Q: What does DFT (LDA) give for CdSiPSb (I212121)?
A: The reciprocal of the direction-averaged inverse hole effective mass is 0.168 m_0.

Q: What does HSE03 give for AuSn2 (C2/c)?
A: The average volume per atom is 23.8 A^3/atom.
Measurements on AuSn2 (Pbca) find a volume of 23.88 Å³/atom (diffraction).